Simulation summary

compound & space group & system & method & remark & result & lab value \\
\hline
Ta4CuPtAl4 & Amm2 & - & r2SCAN & - & lowest zone-centre optic mode frequency (negative when imaginary) 86.51 cm⁻¹ & - \\
Cd2Hg2ZnS5 & R3m & (0001)-plane biaxial strain: -1.5% & r2SCAN & - & calculated bandgap energy 0.56 eV & - \\
MnFe2In & Fm-3m & - & HSE06 & not the ground state & formation energy 0.29 eV per atom & - \\
Hf3C2O & P-3m1 & - & HSE12s+SOC & - & mean atomic volume 12.3 Å³ per atom & - \\
Mo2S2SeTe & Cm & - & HSE06+D3(BJ) & - & calculated bandgap energy 0.91 eV & - \\
Cs2O8IBr & I-4m2 & - & PBEsol & - & average ε∞ 2.609; long-wavelength refractive index n∞ averaged over polarisation directions 1.615; refractive index difference ne − no -0.013 & - \\
double perovskite tricalcium tungstate & - & +0.75% [100]/[010] shear strain & PBEsol & - & calculated bandgap energy 3.20 eV & unstrained Ca3WO6 (P21/c): band gap = 3.6 eV (powder, diffuse reflectance) \\
Y2ZrP3 & I4/mmm & - & N12 & - & mean atomic volume 19.8 Å³ per atom & - \\
BaCaPF & P4/nmm & - & BEEF-vdW & without LO-TO splitting & highest optical phonon frequency at Γ 298 cm⁻¹ & - \\
CdZn2STe2 & I-4m2 & uniaxially strained by -1.5% along [001] & r2SCAN & - & E_strain 0.719 meV atom⁻¹; uniaxial stress (+ tensile, − compressive) -0.552 GPa & - \\
Hf6N2O & P-31m & - & r2SCAN+rVV10 & - & formation energy -1.65 eV per atom & - \\
YZn2Ga & Amm2 & - & r2SCAN & - & mean atomic volume 18.2 Å³ per atom & - \\
TaRuIrCu & Pmmm & - & r2SCAN & - & λ 0.400; electron mean free path (EMFP) at room temperature 4.697 nm & - \\
TaZr2 & P6/mmm & - & SevenNet-0 (machine-learned potential) & - & lowest zone-centre optic mode frequency (negative when imaginary) -72.00 cm⁻¹ & - \\
Mg3Mn2HgSe6 & P3m1 & - & PBEsol & not the ground state & me* 0.19 m_e & - \\
RbBiSe2 & R-3m & - & vdW-DF2 & without LO-TO splitting & highest optical phonon frequency at Γ 140 cm⁻¹ & - \\
SrBeSbH & P3m1 & uniaxially strained by -3% along [0001] & HSE06 & - & calculated direct band gap 2.744 eV; E_strain 4.227 meV atom⁻¹; uniaxial stress (+ tensile, − compressive) -2.365 GPa & - \\
TaMo8 & I4/mmm & - & MACE-MPA-0 (machine-learned potential) & - & formation energy -0.06 eV per atom & - \\
TaNb5 & C2/m & - & PET-MAD-S 1.6 (machine-learned potential) & - & bulk modulus K 109 GPa & - \\
Ta2WCo & Fm-3m & - & mBEEF & - & density of states within about 0.2 eV of the Fermi energy 0.543 states/eV per atom; average electron speed at the Fermi level 4.345 10⁵ m/s; spin polarization ratio near the Fermi energy 47.23 %; largest local magnetic moment (spin contribution) 1.440 Bohr magnetons & - \\
ZnNbPt2 & P4/mmm & - & HSE06 & - & formation energy -0.78 eV per atom & - \\
Li2InGaTe4 & I-4 & - & HSE06 & - & calculated direct band gap 2.412 eV; hole eff. mass (directional harmonic avg.) 0.408 m_e & - \\
CsBiS2 & R-3m & - & vdW-DF2 & - & calculated bandgap energy 1.14 eV & CsBiS2 (γ): band gap = 1.1 eV \\
InAl5P6 & R3 & same cell size and shape as InGa5P6 & PBEsol & without LO-TO splitting & highest optical phonon frequency at Γ 447 cm⁻¹ & - \\